Relaxed structures from a DFT study of Pt on Hf's site in HfSiO4 (I41/amd)

They can include metastable forms and reference structures, such as a clean host or a free molecule. Learned potentials proposed many of the starting structures, and made any amorphous part.

A periodic cell (Hf41O168PtSi42, charge -3, atomic moments summing to 1 μB), relaxed in r2SCAN with forces of up to 0.11 eV/Å left:
252
Lattice="-13.1625 0 5.9708 -6.5812 -13.1625 0 3.2906 3.2906 14.927" pbc="T T T"
O -4.434 -8.222 0.394
Si -3.29 -4.934 0.749
O -6.583 -10.464 1.052
O -6.58 -12.858 1.241
O -9.862 -12.741 1.824
O -3.279 -6.136 1.844
O -3.298 -3.715 1.83
Si -6.583 -11.558 2.217
Si -6.579 -4.902 2.223
Hf -3.29 -1.647 2.244
O -1.225 -1.696 2.671
O -5.353 -1.6 2.671
O -7.93 -8.225 2.898
O -5.239 -8.222 2.897
O -11.95 -11.531 3.318
O -7.794 -11.516 3.322
O -7.792 -4.943 3.324
O -5.368 -4.944 3.329
Hf -9.868 -11.508 3.727
Si -6.585 -8.226 3.743
Hf -9.866 -4.951 3.729
Hf -3.297 -4.948 3.745
Si -6.578 -1.636 3.736
O -9.868 -2.872 4.145
O -9.946 -9.466 4.183
O -9.946 -6.99 4.186
O -3.22 -6.987 4.19
O -3.298 -2.865 4.154
O -3.278 -0.429 4.152
O -13.142 -9.449 4.806
O -13.14 -7.012 4.81
O -6.578 -2.859 4.809
O -6.583 -0.428 4.827
O -0.003 -0.438 4.807
O -6.582 -9.447 4.859
O -6.584 -7.008 4.864
Hf -13.165 -11.514 5.226
Hf -6.583 -11.5 5.21
Si -9.894 -8.229 5.23
Hf -13.163 -4.951 5.227
Hf -6.576 -4.956 5.223
Si -9.867 -1.658 5.225
Si -3.289 -1.647 5.23
O -17.649 -11.558 5.614
O -15.226 -11.517 5.649
O -11.095 -11.534 5.641
O -8.656 -11.514 5.637
O -8.654 -4.937 5.645
O -11.092 -4.922 5.65
O -4.503 -4.934 5.656
O -2.069 -4.917 5.665
O -15.191 -8.229 6.264
O -11.095 -8.23 6.333
O -8.671 -8.228 6.306
O -4.497 -8.225 6.312
O -11.081 -1.671 6.307
O -8.652 -1.655 6.304
O -2.072 -1.65 6.309
O -4.505 -1.645 6.308
Si -16.455 -11.523 6.715
Si -9.874 -11.518 6.711
Hf -13.175 -8.232 6.725
Hf -6.582 -8.226 6.702
Si -9.871 -4.936 6.721
Si -3.29 -4.932 6.745
Hf -13.164 -1.669 6.717
Hf -6.578 -1.652 6.719
O -13.155 -10.307 7.132
O -6.588 -10.303 7.142
O -13.157 -6.164 7.143
O -6.579 -6.151 7.15
O -13.163 -3.738 7.134
O -6.577 -3.719 7.134
O -6.585 0.421 7.139
O 0.003 0.426 7.128
O -16.449 -10.32 7.808
O -9.873 -10.305 7.796
O -9.873 -6.152 7.801
O -3.291 -6.151 7.819
O -9.864 -3.724 7.806
O -3.295 -3.713 7.82
O -9.877 0.416 7.791
O -3.289 0.428 7.784
Si -13.166 -11.521 8.211
Hf -16.524 -8.226 8.213
Hf -9.878 -8.227 8.206
Hf -3.293 -8.223 8.22
Si -13.161 -4.947 8.219
Si -6.576 -4.931 8.22
Hf -9.875 -1.649 8.213
Hf -3.29 -1.649 8.23
Si -0.001 1.64 8.209
O -14.385 -8.231 8.613
O -11.947 -8.229 8.644
O -7.807 -8.219 8.616
O -5.373 -8.233 8.622
O -11.936 -1.696 8.643
O -7.803 -1.66 8.619
O -5.37 -1.642 8.624
O -1.21 -1.638 8.623
O -18.533 -11.518 9.292
O -14.381 -11.516 9.288
O -11.948 -11.514 9.289
O -14.373 -4.93 9.304
O -11.943 -4.942 9.296
O -7.795 -4.93 9.294
O -5.361 -4.929 9.298
O -1.22 1.63 9.284
O 1.217 1.649 9.285
Hf -16.461 -11.504 9.7
Si -13.183 -8.228 9.702
Si -6.592 -8.231 9.697
Hf -9.859 -4.937 9.712
Si -13.162 -1.661 9.707
Si -6.589 -1.642 9.701
Si 0.009 -1.64 9.702
Hf -3.291 1.642 9.697
Hf -3.291 -4.937 9.787
O -9.87 -9.441 10.115
O -9.87 -7.008 10.117
O -3.294 -7.036 10.133
O -9.863 -2.864 10.126
O -3.289 -2.836 10.142
O -9.87 -0.43 10.112
O -3.293 -0.415 10.07
O -16.389 -9.464 10.158
O -6.629 -9.459 10.759
O -13.174 -9.442 10.787
O -13.174 -7.011 10.786
O -6.581 -7.017 10.78
O -13.158 -2.868 10.799
O -6.577 -2.852 10.786
O -6.628 -0.412 10.759
O 0.05 -0.412 10.761
Si -3.292 -8.271 11.2
Si -16.438 -8.226 11.204
Si -9.871 -8.225 11.195
Hf -13.168 -4.939 11.209
Hf -6.54 -4.935 11.211
Si -9.866 -1.64 11.197
Si -3.29 -1.6 11.207
Hf -6.588 1.646 11.196
Hf 0 1.645 11.195
O -17.673 -11.527 11.607
O -15.236 -11.532 11.611
O -11.089 -4.935 11.609
O -8.655 -4.936 11.616
O -4.513 -4.943 11.606
O -2.07 -4.943 11.603
O -2.08 1.646 11.604
O 2.079 1.649 11.605
O -4.51 1.653 11.608
O -4.555 -8.413 12.204
O -4.556 -1.437 12.204
O -2.024 -1.437 12.204
O -15.231 -8.224 12.301
O -11.094 -8.219 12.265
O -8.657 -8.218 12.275
O -11.088 -1.639 12.27
O -8.655 -1.639 12.28
Hf -13.167 -8.223 12.694
Hf -6.566 -8.233 12.68
Si -9.873 -4.932 12.691
Hf -13.162 -1.644 12.689
Hf -6.562 -1.636 12.684
Hf -0.016 -1.638 12.687
Si -9.874 1.64 12.682
Si -3.294 1.657 12.689
Si -3.29 -4.929 12.783
O -13.161 -10.293 13.106
O -6.605 -10.308 13.096
O -6.574 -6.154 13.1
O -13.163 -6.148 13.108
O -13.159 -3.718 13.112
O -6.572 -3.716 13.1
O -6.605 0.444 13.095
O 0.026 0.438 13.097
O -3.291 -3.37 13.239
O -3.291 -6.475 13.288
O -9.875 -10.271 13.749
O -16.454 -10.305 13.754
O -9.895 -6.151 13.764
O -9.893 -3.71 13.761
O -9.878 0.426 13.767
O -3.29 0.471 13.795
Hf -9.868 -8.212 14.178
Hf -3.292 -8.232 14.176
Si -13.165 -4.933 14.193
Si -6.595 -4.934 14.19
Hf -9.867 -1.648 14.182
Hf -3.288 -1.634 14.177
Si 0 1.646 14.183
Si -6.585 1.651 14.182
O -5.389 -8.264 14.568
O -14.372 -8.229 14.602
O -11.944 -8.214 14.588
O -7.809 -8.221 14.604
O -11.942 -1.65 14.587
O -7.807 -1.646 14.605
O -5.385 -1.61 14.57
O -1.193 -1.61 14.573
O -7.855 -4.934 15.217
O -14.385 -4.935 15.264
O -11.952 -4.934 15.271
O -5.446 -4.934 15.319
O -7.802 1.647 15.259
O 1.214 1.632 15.264
O -5.368 1.653 15.257
O -1.215 1.659 15.263
Pt -3.295 -4.919 15.355
Si -13.154 -8.229 15.677
Si -6.581 -8.231 15.671
Hf -9.875 -4.932 15.688
Si -6.578 -1.641 15.672
Hf -9.873 1.649 15.667
Hf -3.29 1.664 15.673
O -16.453 -9.459 16.041
O -3.287 -2.704 15.978
O -9.879 -9.427 16.082
O -9.883 -7.004 16.094
O -9.881 -2.855 16.088
O -9.877 -0.428 16.09
O -3.285 -0.313 16.169
O -13.12 -9.457 16.737
O -6.574 -0.42 16.748
O -13.163 -7.017 16.758
O -6.592 -7.027 16.764
O -13.168 -2.852 16.754
O -6.59 -2.845 16.765
Si -9.878 -8.221 17.17
Hf -13.2 -4.936 17.186
Hf -6.519 -4.937 17.165
Si -9.875 -1.642 17.171
Hf -6.575 1.645 17.168
O -11.095 -4.933 17.596
O -8.657 -4.934 17.565
O -8.653 1.636 17.58
O -4.51 1.681 17.594
O -15.193 -8.413 18.176
O -8.655 -1.639 18.245
O -11.09 -8.227 18.253
O -11.09 -1.653 18.25
Hf -13.183 -8.235 18.658
Si -9.861 -4.938 18.655
Si -9.87 1.635 18.661
O -13.177 -6.157 19.076
O -13.178 -3.717 19.073
O -6.567 2.846 19.073
O -9.874 0.402 19.725
O -9.87 2.822 19.765
Si -13.159 -4.936 20.161
O -11.934 -1.653 20.579

A periodic cell (Hf41O168PtSi42, charge -1, atomic moments summing to 1 μB), relaxed in r2SCAN with forces of up to 0.10 eV/Å left:
252
Lattice="-13.1625 0 5.9708 -6.5812 -13.1625 0 3.2906 3.2906 14.927" pbc="T T T"
O -4.44 -8.226 0.395
Si -3.292 -4.936 0.744
O -6.615 -10.261 1.13
O -6.581 -12.687 1.171
O -9.865 -12.733 1.826
O -3.271 -6.141 1.837
O -3.296 -3.717 1.824
Si -6.589 -11.467 2.241
Si -6.588 -4.986 2.242
Hf -3.289 -1.645 2.239
O -5.363 -1.655 2.651
O -1.215 -1.63 2.651
O -5.322 -8.227 2.786
O -7.92 -8.227 2.913
O -11.949 -11.53 3.318
O -7.798 -11.478 3.332
O -7.796 -4.974 3.333
O -5.368 -4.976 3.321
Hf -9.875 -11.512 3.736
Hf -9.875 -4.942 3.738
Hf -3.289 -4.942 3.731
Si -6.58 -1.652 3.729
Si -6.583 -8.227 3.828
O -9.87 -2.865 4.147
O -3.288 -2.862 4.143
O -3.289 -0.427 4.145
O -9.936 -9.453 4.171
O -9.935 -6.999 4.171
O -3.269 -7.004 4.157
O -13.152 -9.444 4.807
O -13.152 -7.006 4.808
O -6.579 -2.867 4.808
O -6.582 -0.434 4.808
O 0.001 -0.422 4.81
O -6.555 -9.449 4.885
O -6.554 -7.004 4.883
Hf -13.165 -11.516 5.22
Hf -6.58 -11.516 5.241
Si -9.886 -8.226 5.233
Hf -13.165 -4.926 5.226
Hf -6.577 -4.936 5.241
Si -9.869 -1.645 5.223
Si -3.289 -1.646 5.222
O -17.665 -11.512 5.629
O -15.233 -11.519 5.639
O -11.093 -11.527 5.642
O -8.656 -11.514 5.642
O -11.092 -4.921 5.646
O -8.656 -4.936 5.645
O -4.503 -4.928 5.64
O -2.069 -4.931 5.639
O -15.2 -8.225 6.28
O -11.088 -8.224 6.329
O -8.657 -8.226 6.304
O -4.495 -8.228 6.315
O -11.084 -1.64 6.304
O -8.653 -1.646 6.303
O -4.507 -1.645 6.3
O -2.071 -1.644 6.3
Si -16.455 -11.514 6.714
Si -9.874 -11.516 6.718
Hf -13.159 -8.22 6.72
Si -9.874 -4.932 6.722
Si -3.286 -4.934 6.719
Hf -13.161 -1.609 6.714
Hf -6.579 -1.643 6.715
Hf -6.574 -8.225 6.756
O -13.158 -10.299 7.129
O -13.158 -6.139 7.13
O -13.163 -3.7 7.132
O -6.586 -3.713 7.131
O -6.583 0.43 7.129
O 0.002 0.424 7.135
O -6.582 -10.306 7.157
O -6.586 -6.146 7.152
O -16.434 -10.31 7.806
O -9.871 -10.3 7.799
O -3.288 -6.153 7.794
O -9.872 -6.148 7.802
O -9.871 -3.715 7.801
O -3.287 -3.714 7.793
O -9.877 0.429 7.794
O -3.291 0.429 7.792
Si -13.162 -11.514 8.208
Hf -16.441 -8.225 8.185
Hf -9.873 -8.224 8.214
Hf -3.284 -8.226 8.208
Si -13.16 -4.92 8.207
Si -6.584 -4.925 8.218
Hf -9.871 -1.64 8.21
Hf -3.289 -1.646 8.208
Si 0.001 1.635 8.222
O -14.371 -8.224 8.615
O -11.94 -8.224 8.634
O -7.798 -8.225 8.631
O -5.365 -8.229 8.633
O -11.945 -1.63 8.621
O -7.798 -1.643 8.619
O -5.368 -1.641 8.618
O -1.21 -1.645 8.617
O -18.532 -11.475 9.292
O -14.377 -11.516 9.289
O -11.945 -11.514 9.288
O -14.374 -4.925 9.291
O -11.943 -4.927 9.289
O -7.8 -4.924 9.296
O -5.364 -4.925 9.282
O -1.217 1.633 9.297
O 1.219 1.635 9.297
Hf -16.454 -11.508 9.701
Si -13.163 -8.225 9.704
Si -6.583 -8.229 9.713
Hf -9.866 -4.933 9.709
Hf -3.287 -4.936 9.709
Si -13.161 -1.636 9.699
Si -6.583 -1.642 9.701
Si 0.005 -1.646 9.7
Hf -3.29 1.646 9.702
O -16.433 -9.447 10.127
O -9.868 -9.442 10.118
O -9.867 -7.009 10.121
O -3.287 -7.026 10.107
O -9.872 -2.857 10.116
O -3.288 -2.846 10.106
O -9.871 -0.425 10.115
O -3.291 -0.422 10.092
O -6.595 -9.451 10.781
O -13.163 -9.442 10.783
O -13.163 -7.008 10.78
O -6.584 -7.011 10.786
O -13.159 -2.855 10.776
O -6.584 -2.856 10.781
O -6.594 -0.422 10.774
O 0.016 -0.427 10.776
Si -16.445 -8.226 11.197
Si -9.867 -8.227 11.198
Si -3.288 -8.244 11.186
Hf -13.161 -4.933 11.19
Hf -6.557 -4.933 11.197
Si -9.869 -1.641 11.195
Si -3.289 -1.629 11.187
Hf -6.582 1.645 11.194
Hf 0.001 1.641 11.202
O -17.669 -11.526 11.611
O -15.235 -11.521 11.608
O -11.084 -4.936 11.607
O -8.649 -4.936 11.612
O -4.502 -4.936 11.559
O -2.068 -4.937 11.557
O -4.507 1.64 11.609
O -2.076 1.638 11.61
O 2.078 1.652 11.61
O -4.52 -8.291 12.242
O -4.521 -1.582 12.241
O -2.057 -1.583 12.242
O -15.229 -8.228 12.28
O -11.086 -8.23 12.274
O -8.652 -8.229 12.279
O -11.087 -1.643 12.272
O -8.653 -1.645 12.276
Hf -13.16 -8.226 12.688
Hf -6.57 -8.225 12.692
Si -9.866 -4.94 12.688
Si -3.283 -4.936 12.67
Hf -0.007 -1.654 12.687
Hf -13.16 -1.648 12.685
Hf -6.572 -1.648 12.687
Si -9.87 1.64 12.687
Si -3.291 1.63 12.694
O -13.158 -10.302 13.103
O -6.59 -10.304 13.102
O -13.152 -6.152 13.094
O -6.559 -6.149 13.102
O -13.152 -3.72 13.093
O -6.559 -3.723 13.1
O -6.589 0.429 13.097
O 0.01 0.427 13.101
O -3.287 -6.262 13.553
O -3.288 -3.61 13.553
O -16.452 -10.305 13.763
O -9.872 -10.309 13.768
O -9.872 -6.157 13.766
O -9.873 -3.722 13.767
O -9.869 0.424 13.768
O -3.29 0.421 13.78
Hf -3.291 -8.163 14.149
Hf -3.291 -1.71 14.15
Hf -9.867 -8.237 14.181
Si -13.154 -4.937 14.174
Si -6.547 -4.936 14.191
Hf -9.867 -1.649 14.18
Si -6.581 1.641 14.18
Si 0.001 1.643 14.181
O -14.371 -8.23 14.591
O -11.941 -8.228 14.589
O -7.799 -8.226 14.599
O -5.371 -8.227 14.583
O -1.212 -1.652 14.586
O -11.942 -1.649 14.589
O -7.8 -1.65 14.598
O -5.372 -1.645 14.582
O -14.374 -4.936 15.241
O -7.795 -4.937 15.247
O -11.94 -4.938 15.254
O -5.383 -4.936 15.322
O -7.796 1.64 15.261
O -5.365 1.635 15.259
O -1.215 1.64 15.262
O 1.216 1.65 15.263
Si -13.155 -8.231 15.672
Si -6.577 -8.224 15.673
Hf -9.871 -4.943 15.67
Si -6.577 -1.65 15.673
Hf -9.87 1.643 15.673
Hf -3.29 1.609 15.671
Pt -3.36 -4.936 16.034
O -16.449 -9.452 16.064
O -9.872 -9.46 16.085
O -9.872 -7.022 16.086
O -9.871 -2.864 16.088
O -3.325 -2.901 16.057
O -3.29 -0.475 16.097
O -9.872 -0.433 16.086
O -13.145 -9.453 16.744
O -13.156 -7.015 16.749
O -13.157 -2.862 16.748
O -6.59 -7.015 16.765
O -6.59 -2.858 16.765
O -6.575 -0.432 16.754
Si -9.874 -8.242 17.163
Hf -13.177 -4.938 17.163
Hf -6.609 -4.936 17.175
Si -9.873 -1.647 17.168
Hf -6.579 1.642 17.167
O -11.091 -4.938 17.577
O -8.669 -4.938 17.567
O -8.653 1.646 17.581
O -4.504 1.629 17.576
O -15.218 -8.29 18.212
O -11.089 -8.233 18.245
O -11.089 -1.645 18.247
O -8.657 -1.637 18.248
Hf -13.169 -8.222 18.657
Si -9.879 -4.934 18.658
Si -9.869 1.659 18.665
O -13.163 -6.15 19.065
O -13.164 -3.724 19.065
O -6.571 2.859 19.068
O -9.871 0.437 19.74
O -9.869 2.868 19.751
Si -13.168 -4.936 20.16
O -11.943 -1.643 20.567

A periodic cell (Hf41O168PtSi42, charge +1, atomic moments summing to 0.9 μB), relaxed in r2SCAN:
252
Lattice="-13.1625 0 5.9708 -6.5812 -13.1625 0 3.2906 3.2906 14.927" pbc="T T T"
O -4.617 -8.226 0.346
Si -3.299 -4.94 0.742
O -6.579 -12.667 1.157
O -6.591 -10.237 1.166
Pt -6.586 -8.227 1.192
O -9.867 -12.727 1.83
O -3.31 -6.162 1.822
O -3.295 -3.728 1.828
Hf -3.29 -1.645 2.235
Si -6.582 -11.482 2.262
Si -6.582 -4.97 2.261
O -5.365 -1.659 2.649
O -1.213 -1.628 2.647
O -5.353 -8.227 2.748
O -7.818 -8.228 2.755
O -11.946 -11.51 3.318
O -7.798 -11.484 3.332
O -7.798 -4.968 3.333
O -5.366 -4.969 3.331
Hf -9.878 -11.521 3.736
Hf -9.879 -4.929 3.737
Hf -3.286 -4.929 3.734
Si -6.58 -1.647 3.729
Si -6.585 -8.227 3.865
O -9.875 -9.436 4.144
O -9.875 -7.014 4.144
O -3.291 -7.016 4.141
O -9.87 -2.863 4.149
O -3.288 -2.86 4.141
O -3.291 -0.428 4.143
O -13.182 -9.438 4.811
O -13.182 -7.013 4.81
O -6.581 -2.861 4.811
O -6.582 -0.428 4.806
O 0.001 -0.427 4.811
O -6.583 -9.457 4.871
O -6.582 -6.996 4.869
Hf -13.168 -11.518 5.222
Si -9.877 -8.224 5.234
Hf -13.168 -4.928 5.224
Si -9.87 -1.642 5.225
Si -3.289 -1.644 5.223
Hf -6.582 -11.542 5.255
Hf -6.583 -4.909 5.251
O -17.676 -11.514 5.633
O -15.241 -11.512 5.637
O -11.091 -11.506 5.636
O -8.658 -11.514 5.641
O -11.093 -4.94 5.638
O -8.659 -4.935 5.643
O -4.506 -4.933 5.639
O -2.072 -4.939 5.631
O -15.317 -8.225 6.3
O -11.1 -8.223 6.303
O -8.656 -8.224 6.311
O -4.513 -8.227 6.307
O -11.088 -1.636 6.304
O -8.654 -1.64 6.306
O -4.507 -1.644 6.3
O -2.072 -1.644 6.301
Si -16.461 -11.511 6.713
Si -9.877 -11.511 6.718
Hf -13.17 -8.222 6.696
Si -9.878 -4.934 6.72
Si -3.285 -4.936 6.714
Hf -13.161 -1.629 6.719
Hf -6.581 -1.634 6.72
Hf -6.582 -8.226 6.788
O -13.172 -10.289 7.126
O -13.171 -6.15 7.125
O -6.586 -6.144 7.149
O -13.164 -3.71 7.129
O -6.586 -3.712 7.131
O -6.582 0.439 7.125
O 0.002 0.424 7.136
O -6.582 -10.307 7.155
O -16.473 -10.288 7.791
O -9.871 -10.294 7.798
O -9.874 -6.151 7.799
O -3.288 -6.155 7.792
O -9.877 -3.715 7.797
O -3.285 -3.719 7.791
O -9.878 0.441 7.8
O -3.294 0.433 7.792
Si -13.164 -11.507 8.207
Hf -16.386 -8.226 8.209
Hf -9.877 -8.223 8.217
Hf -3.28 -8.231 8.21
Si -13.164 -4.931 8.205
Si -6.585 -4.923 8.218
Hf -9.87 -1.641 8.207
Hf -3.289 -1.641 8.203
Si 0.001 1.635 8.226
O -14.365 -8.226 8.61
O -11.945 -8.224 8.613
O -7.795 -8.223 8.64
O -5.365 -8.225 8.637
O -11.947 -1.626 8.616
O -7.797 -1.639 8.621
O -5.365 -1.642 8.618
O -1.212 -1.648 8.618
O -18.528 -11.482 9.304
O -14.384 -11.506 9.283
O -11.949 -11.509 9.287
O -14.383 -4.941 9.282
O -11.948 -4.935 9.287
O -7.801 -4.924 9.296
O -5.365 -4.926 9.285
O -1.218 1.637 9.299
O 1.22 1.636 9.299
Hf -16.45 -11.522 9.707
Hf -9.873 -11.514 9.703
Si -13.148 -8.226 9.702
Si -6.579 -8.227 9.723
Hf -9.873 -4.932 9.703
Hf -3.282 -4.935 9.686
Si -13.161 -1.641 9.699
Si -6.58 -1.64 9.7
Si 0.005 -1.648 9.7
O -16.455 -9.437 10.112
O -9.871 -9.438 10.116
O -9.869 -7.008 10.118
O -3.287 -7.018 10.111
O -9.872 -2.859 10.112
O -3.288 -2.856 10.11
O -9.872 -0.427 10.117
O -3.292 -0.422 10.097
O -13.162 -9.442 10.778
O -6.583 -9.447 10.791
O -13.161 -7.009 10.774
O -6.579 -7.007 10.793
O -13.161 -2.86 10.773
O -6.58 -2.855 10.784
O -6.585 -0.423 10.778
O 0.011 -0.431 10.779
Si -16.453 -8.226 11.203
Si -9.867 -8.225 11.198
Si -3.282 -8.241 11.183
Hf -13.156 -4.936 11.188
Hf -6.577 -4.929 11.193
Si -9.87 -1.645 11.196
Si -3.283 -1.633 11.18
Hf -6.578 1.645 11.195
Hf 0.002 1.638 11.204
O -2.069 -4.937 11.55
O -17.669 -11.52 11.614
O -15.236 -11.515 11.605
O -11.079 -4.936 11.607
O -8.644 -4.935 11.612
O -4.505 -4.937 11.565
O -4.506 1.643 11.609
O -2.074 1.644 11.611
O 2.078 1.648 11.611
O -4.507 -8.265 12.258
O -15.235 -8.228 12.276
O -11.084 -8.227 12.276
O -8.651 -8.225 12.279
O -11.086 -1.648 12.275
O -8.653 -1.649 12.275
O -4.508 -1.608 12.255
O -2.063 -1.593 12.251
Si -3.28 -4.937 12.645
Hf -13.156 -8.23 12.687
Hf -6.579 -8.229 12.697
Si -9.861 -4.938 12.686
Hf -13.159 -1.654 12.69
Hf -6.581 -1.643 12.688
Hf -0.002 -1.646 12.683
Si -9.867 1.642 12.69
Si -3.289 1.642 12.69
O -13.159 -10.303 13.101
O -6.582 -10.302 13.107
O -13.151 -6.156 13.088
O -6.529 -6.151 13.107
O -13.152 -3.724 13.088
O -6.53 -3.72 13.104
O -6.583 0.428 13.099
O 0.006 0.427 13.104
O -3.291 -6.247 13.566
O -3.293 -3.625 13.564
O -16.452 -10.302 13.765
O -9.869 -10.306 13.774
O -9.855 -6.152 13.77
O -9.856 -3.725 13.772
O -9.865 0.426 13.769
O -3.29 0.429 13.776
Hf -3.285 -8.219 14.147
Hf -3.287 -1.653 14.146
Hf -9.867 -8.234 14.182
Si -13.149 -4.941 14.167
Si -6.485 -4.935 14.186
Hf -9.867 -1.647 14.182
Si -6.579 1.642 14.181
Si 0.002 1.643 14.184
O -14.372 -8.229 14.59
O -11.94 -8.226 14.59
O -7.79 -8.222 14.596
O -5.355 -8.223 14.593
O -11.941 -1.653 14.59
O -7.791 -1.653 14.594
O -1.224 -1.651 14.59
O -5.356 -1.648 14.59
O -14.367 -4.939 15.239
O -11.933 -4.941 15.248
O -7.724 -4.936 15.261
O -5.271 -4.935 15.292
O -7.794 1.64 15.262
O -5.361 1.634 15.26
O -1.215 1.637 15.265
O 1.218 1.649 15.265
Si -13.155 -8.231 15.671
Si -6.571 -8.222 15.674
Hf -9.872 -4.941 15.654
Si -6.572 -1.651 15.672
Hf -9.868 1.637 15.675
Hf -3.29 1.63 15.675
O -16.45 -9.451 16.07
O -9.869 -9.452 16.088
O -9.864 -7.012 16.084
O -9.864 -2.873 16.087
O -3.301 -2.925 16.093
O -3.289 -0.495 16.083
O -9.869 -0.438 16.085
O -13.149 -9.45 16.746
O -13.158 -2.864 16.75
O -13.158 -7.015 16.75
O -6.569 -7.003 16.755
O -6.568 -2.87 16.753
O -6.575 -0.439 16.759
Si -9.871 -8.231 17.163
Hf -13.175 -4.938 17.152
Hf -6.653 -4.935 17.169
Si -9.871 -1.654 17.165
Hf -6.581 1.642 17.164
O -11.105 -4.938 17.571
O -8.678 -4.938 17.574
O -8.653 1.643 17.582
O -4.502 1.626 17.573
O -15.224 -8.281 18.224
O -11.086 -8.225 18.245
O -11.087 -1.651 18.247
O -8.655 -1.655 18.246
Hf -13.163 -8.23 18.653
Si -9.902 -4.935 18.655
Si -9.869 1.647 18.662
O -13.214 -6.154 19.071
O -13.215 -3.72 19.071
O -6.573 2.86 19.068
O -9.871 0.432 19.743
O -9.871 2.86 19.749
Si -13.262 -4.936 20.147
O -11.951 -1.65 20.565

A periodic cell (Hf15O64PtSi16, charge -2), relaxed in r2SCAN with forces of up to 0.21 eV/Å left:
96
Lattice="6.5812 -6.5812 5.9708 6.5812 6.5812 5.9708 -6.5812 -6.5812 5.9708" pbc="T T T"
O -1.233 -1.636 2.635
O 1.202 -1.633 2.623
Si -0.014 -1.636 3.702
Hf 3.316 1.663 3.72
O 3.259 -2.848 4.105
O 3.26 -0.422 4.106
O -0.02 -2.864 4.761
O -0.023 -0.408 4.762
Hf 0.003 -4.937 5.21
Si 3.232 -1.635 5.203
O -4.489 -4.931 5.601
O -2.069 -4.902 5.623
O 2.088 -4.938 5.619
O 4.525 -4.865 5.629
O 4.525 1.594 5.63
O 2.087 1.668 5.62
O 1.96 -1.635 6.222
O 4.337 -1.636 6.342
Si -3.291 -4.914 6.695
Si 3.306 -4.916 6.696
Hf -0.024 -1.635 6.694
Si 3.306 1.645 6.696
Hf 6.568 4.945 6.69
O 0.013 -6.13 7.126
O 6.587 -6.124 7.127
O 0 -3.708 7.088
O 6.676 -3.697 7.079
Pt 6.755 -1.634 7.057
O 6.675 0.427 7.078
O 6.586 2.855 7.129
O -3.294 -6.133 7.768
O 3.306 -6.14 7.766
O -3.298 -3.707 7.784
O 3.272 -3.718 7.787
O 3.272 0.446 7.787
O 3.307 2.868 7.767
Hf 3.313 -1.635 8.15
Hf -3.29 -8.217 8.184
Hf 3.272 -8.217 8.167
Si 0.011 -4.905 8.19
Si 6.606 -4.89 8.183
Si 6.604 1.621 8.183
O 1.214 -8.217 8.542
O -1.227 -8.217 8.574
O -1.193 -1.635 8.581
O 1.228 -1.635 8.607
O 5.367 -1.636 8.698
O -1.222 -4.882 9.238
O 1.24 -4.851 9.242
O 8.143 -1.644 9.245
O 5.375 -4.894 9.253
O 7.803 -4.89 9.288
O 5.375 1.622 9.254
O 7.804 1.618 9.287
Si 0.004 -8.216 9.671
Hf 3.292 -4.916 9.675
Si 0.012 -1.635 9.688
Hf 3.292 1.644 9.675
Hf 9.896 1.646 9.69
Si 6.627 -1.638 9.75
O 3.263 -9.433 10.087
O 3.265 -7.001 10.087
O 3.299 -2.86 10.11
O 3.299 -0.411 10.11
O 10.091 -2.898 10.153
O 10.086 -0.375 10.152
O 0.029 -9.55 10.533
O 0.03 -6.881 10.532
O -0.004 -2.851 10.77
O 6.48 -2.864 10.83
O -0.003 -0.419 10.771
O 6.486 -0.409 10.828
Hf 0.013 -11.442 11.158
Si 3.267 -8.217 11.173
Hf 0.012 -4.99 11.157
Hf 6.583 -4.917 11.182
Si 3.286 -1.635 11.172
Si 9.902 -1.637 11.154
O 4.512 -4.951 11.593
O 2.091 -4.922 11.572
O 4.52 -8.218 12.211
O 2.066 -1.635 12.25
O 8.657 -1.638 12.203
O 2.13 -8.217 12.322
O 4.481 -1.634 12.273
O 11.08 -1.634 12.3
Si 3.29 -4.939 12.666
Hf 6.566 -1.636 12.685
O 6.581 -6.144 13.06
O 6.594 -3.723 13.099
O 3.287 -3.719 13.739
O 3.285 -6.146 13.755
Hf 3.307 -8.217 14.191
Si 6.592 -4.947 14.162
O 5.359 -4.971 15.21
O 7.822 -4.999 15.214
